According to GW (G₀W₀@PBE), CaY₂SnO₆ [#146] (+3% biaxial strain in the (10-10) plane) has a calculated band gap of 4.98 eV.

According to r2SCAN0, LaNbO₄ [#88] has a calculated band gap of 6.88 eV. As measured, LaNbO4 (monoclinic fergusonite, C2/c) has a band gap of 4.35 eV (powder, UV-vis diffuse reflectance).

At the HSE level, Ag₂Ga₂STe₃ [#5] (at 4.5 GPa) shows a calculated band gap of 1.70 eV.

At the r²SCAN level, B2 RuAl [Pm-3m] (+4.5% shear strain between [001] and [110]) shows a calculated band gap of 0.00 eV. Experiment gives unstrained RuAl (Pm-3m) a band gap of 0 eV (metallic, no gap).

According to MS-B86bl, Sc₃SiN [#127] has a calculated band gap of 0.00 eV.

At the HISS level, CaCdGa₃ [#22] shows a calculated band gap of 0.00 eV.

At the HISS level, LuRhAu₂ [#123] (on the lattice of ScRhAu2) shows a calculated band gap of 0.00 eV.

At the HISS level, PtNi₃ [#166] shows a calculated band gap of 0.00 eV.

According to r2SCAN0, Ga₂SiSe [#122] (-0.5% biaxial strain in the (100) plane) has a calculated band gap of 2.56 eV.

According to SCAN, TiVC [#129] has a calculated band gap of 0.00 eV.

According to HSE, wurtzite InP [#186] (-2.4% uniaxial strain along [11-20]) has a calculated band gap of 1.35 eV. Measurements on InP (P63mc) find a band gap of 1.42 eV (nanostructure, 300 K, photoluminescence).

At the HSE level, MgHg₂ZnS₄ [#121] shows a calculated band gap of 1.83 eV.

According to r²SCAN, LaCuGe [P-6m2] has a calculated band gap of 0.00 eV.

According to HSE, ordered CdS₀.₆₂₅Te₀.₃₇₅ [#156] has a calculated band gap of 0.70 eV.

According to DD-r2SCANH, NaRa₂O₆Br [#225] has a calculated band gap of 3.84 eV.

At the r²SCAN level, zinc blende ZnS shows a calculated band gap of 2.72 eV. In the lab, it shows a band gap of 3.7 eV (zincblende, 300 K).